Simulation summary

Experiment gives LaBr3 (P63/m) a refractive index of 2.05 (Ce-doped). Calculations on hexagonal LaBr3 (P63/m, #176) with r2SCAN, of the electrons alone yield a n_max − n_min of 0.091 and a refractive index of 2.049.
Calculations on LuTi2O5Cl (Cm, #8) with hybrid DFT (HSE06) yield a calculated VBM–CBM gap of 4.58 eV.
With DD-RSH-CAM, we obtain for NaSH (R3m, #160) a calculated DD-RSH-CAM direct–fundamental gap difference Eg,dir − Eg of 0.00 eV.
With hybrid DFT (HSE06), we obtain for Ca2ZnP2 (Cmc21, #36) a calculated direct band gap of 2.01 eV.
Calculations on LaHSe (P63/mmc, #194) with DFT (r2SCAN) yield an E_f of -1.76 eV atom⁻¹.
Calculations on RbNi3Se4 (P6/mmm, #191) with DFT (r2SCAN) yield an E_f of -0.55 eV atom⁻¹.
With DFT (r2SCAN), we obtain for Mg6NiGe2H6 (P-3m1) an E_f of -0.21 eV atom⁻¹.
Calculations on BaZn2P2 (Pnma, #62) with hybrid DFT (HSE06) yield a calculated VBM–CBM gap of 0.90 eV.
With hybrid DFT (HSE06), we obtain for Li10Hf2MoN8 (P21/m, #11) a mean atomic volume of 9.8 Å³ per atom.
Calculations on Fe3Sn2Ge (P6/mmm, #191) with DFT (r2SCAN) yield a magnetic moment per atom of 1.19 μB per atom.
With DFT (r2SCAN), we obtain for Ca2MgNi3N3 (Amm2) a theoretical density of 4.16 g cm⁻³, a cohesion energy of 4.41 eV atom⁻¹ and a DOS at the Fermi level of 0.364 per eV per atom.
Calculations on Li6Mg5In4Cl20 (I4/mmm, #139) with r2SCAN+rVV10 yield a theoretical density of 2.96 g cm⁻³, an E_compound − E_competing phases of 25 meV atom⁻¹ and a cohesion energy of 3.48 eV atom⁻¹.
Calculations on MgMo3N4 (R-3m, #166) with DFT (r2SCAN) yield a mean atomic volume of 9.8 Å³ per atom.
With r2SCAN+rVV10, we obtain for NaGeBr3 (R3c, #161) a theoretical density of 3.58 g cm⁻³, an E_compound − E_competing phases of 21 meV atom⁻¹ and a cohesion energy of 2.97 eV atom⁻¹.
With DFT (r2SCAN), we obtain for CaBN (C2/m, #12) an E_f of -1.04 eV atom⁻¹.
Experimentally, NH4Br (solid, Pm-3m) has a density of 2.4314 g/cm³ (300 K, cubic). With r2SCAN+D4, we obtain for NH4Br (P-43m, #215) a theoretical density of 2.54 g cm⁻³ and an E_compound − E_competing phases of -91 meV atom⁻¹.
With DFT (PBEsol), we obtain for CaPdCd2 (Cmcm, #63) an intrinsic (phonon-limited) resistivity along the easy transport direction at 300 K of 9.99 μΩ-cm, a resistivity anisotropy ρ_max/ρ_min of 2.11, a ρph(77 K) from Ziman's resistivity formula of 2.83 μΩ-cm, a phonon-limited temperature coefficient of resistivity α (300 K) of 0.35 % per K, a τ_Drude(300 K) of 13.2 fs and an unscreened plasma energy ħω_p calculated with the PBEsol functional of 5.13 eV.
Calculations on Sr4H4I3Br (P4mm, #99) with r2SCAN+rVV10 yield a theoretical density of 4.56 g cm⁻³, an E_compound − E_competing phases of 9 meV atom⁻¹ and a cohesion energy of 3.35 eV atom⁻¹.
Experimentally, NaNbO3 (R3c) has a volume of 11.93 Å³/atom (84 K, diffraction). Calculations on NaNbO3 (R3c, #161) with DFT (r2SCAN) yield a mean atomic volume of 12.0 Å³ per atom.
Measurements on Sc2Se3 (Fddd) find a cohesive energy of 4.91 eV per atom (heats of formation). Measurements on Sc2Se3 (Sc2S3 type, orthorhombic, Fddd) find a density of 4.55 g/cm³ (298 K). Calculations on Sc2Se3 (R-3, #148) with DFT (r2SCAN) yield a theoretical density of 4.40 g cm⁻³, an E_compound − E_competing phases of 18 meV atom⁻¹ and a cohesion energy of 5.08 eV atom⁻¹.
In experiments on InO(OH) (Pmn21), the optical gap is 3.7 eV (at an unstated temperature, by diffuse reflectance, on a powder). Calculations on InO(OH) (Pmn21, #31) with DD-r2SCANH with spin-orbit coupling yield a calculated VBM–CBM gap of 4.59 eV.
With DFT (r2SCAN), we obtain for NaBaNiH3 (P63/mmc) an E_f of -0.37 eV atom⁻¹.
With r2SCAN+rVV10, we obtain for Ba2HfS4 (I4/mmm, #139) (remark: without LO-TO splitting) a highest-frequency Γ mode without LO–TO splitting of 370 cm^-1.
Calculations on Li2MgBr4 (Pc) with DFT (r2SCAN) yield a mean atomic volume of 28.6 Å³ per atom.
Calculations on KPtTl (Pnma, #62) with DFT (r2SCAN) yield a mean atomic volume of 30.1 Å³ per atom.
In experiments on SnSe (Pnma), the refractive index is 3.595 (extrapolated to infinite wavelength). With an independent-particle absorption spectrum (r2SCAN, shifted to G0W0's gap), we obtain for alpha-SnSe an optical anisotropy Δn (1064 nm) of 0.694, a 1064 nm refractive index of 4.71 and a calculated blueshift of the optical absorption onset from the electronic band gap of 0.19 eV.
Calculations on AgIn2S3Br (Ima2) (temperature: 300) with Boltzmann equation in PET-MAD, on a structure that the potential relaxed and DFT didn't yield a directionally averaged lattice contribution to the thermal conductivity at 300 K (MLFF + BTE) of 1.10 W/(m·K), a highest principal lattice thermal conductivity at 300 K from the Peierls–Boltzmann equation with a machine-learned force field of 1.23 W/(m·K), a lattice thermal conductivity along the least conductive direction at 300 K (BTE, machine-learned potential) of 0.96 W/(m·K), a ratio of maximum to minimum directional lattice thermal conductivity at 300 K from the Boltzmann transport equation with a machine learning interatomic potential of 1.28, an isotopically pure mean κL at 300 K (MLIP, BTE) of 1.10 W/(m·K) and a MLIP-BTE average phonon linewidth normalized by frequency at 300 K of 5.2 %.
Calculations on NaUVO6 (Cmcm, #63) with derived from perturbation theory for the dielectric response (r2SCAN) yield a greatest of the three principal refractive indices of 2.16 and a max. principal BEC of V of 8.45 e.
With r2SCAN+D4, we obtain for HgSO4 (Pmn21) a magnetic moment per atom of 0.00 μB per atom.
Calculations on Pt3Ga5Si (P3m1, #156) with DFT (r2SCAN) yield a theoretical density of 10.37 g cm⁻³, an E_compound − E_competing phases of 7 meV atom⁻¹, a cohesion energy of 4.59 eV atom⁻¹ and a DOS at the Fermi level of 0.34 per eV per atom.
Calculations on Hg2W2TeSe3 (P3m1, #156) with r2SCAN+rVV10 yield a static k value of 15.2.
Calculations on ZnBe(CN2)2 (C222, #21) with hybrid DFT (HSE06) yield a calculated VBM–CBM gap of 4.48 eV.